DFT results

compound; symmetry; theory; E_form [eV per atom]; measured
tetragonal Ag3SbTe4; I-42m, no. 121; DFT-r2SCAN; -0.06; -
Hf2N2S; P-3m1; r2SCAN+rVV10; -2.04; -
CsAgIBr; Cmcm; r2SCAN+rVV10; -1.14; -
hexagonal ISi2Sr2; P63/mmc, no. 194; r2SCAN+rVV10; -0.91; -
S-phase Al2CuMg; -; DFT-r2SCAN; -0.20; formation enthalpy = -0.164 eV per atom
rhombohedral Al6B19N5O30; R3m, no. 160; DFT-r2SCAN; -2.55; -
hexagonal PoTh; P-6m2, no. 187; r2SCAN+rVV10; -0.88; -
WGeSi; P4/nmm; DFT-r2SCAN; -0.14; -
thortveitite (O7Sc2Si2); -; r2SCAN+rVV10; -3.49; -
Lu2Zr3O9; P1; DFT-r2SCAN; -3.79; -
tetragonal NbO5V; P4, no. 75; DFT-r2SCAN; -2.70; -
tetragonal ClH2ISr2; P4mm, no. 99; DFT-r2SCAN; -1.58; -
orthorhombic Al2CaMgNiSi; Cmcm, no. 63; DFT-r2SCAN; -0.38; -
LiZnIn; P-6m2; DFT-PBEsol; -0.16; -
monoclinic CuK2NbS4; C2, no. 5; DFT-r2SCAN; -1.24; -
calcite (CCaO3); -; DFT-HSE06; -2.35; formation enthalpy = -1206.9 kJ/mol (calcite, 298 K)
AuInS2; R-3m; r2SCAN+rVV10; -0.51; -
alpha-MoO3·H2O; -; r2SCAN+rVV10; -1.64; formation enthalpy = -1046 kJ/mol for H2MoO4 (white form)
monoclinic CClY; C2/m, no. 12; r2SCAN+rVV10; -1.54; -
FeB-type YNi; Pnma; DFT-r2SCAN; -0.37; -
LiAlSe2; I-42d; DFT-HSE06; -1.24; -
cubic Ru2TaZn; Fm-3m, no. 225; DFT-r2SCAN; -0.40; -
hexagonal CaPPt; P-6m2, no. 187; DFT-PBEsol; -1.15; -
rhombohedral Co3CrH4O8; R3m, no. 160; r2SCAN+rVV10; -1.45; -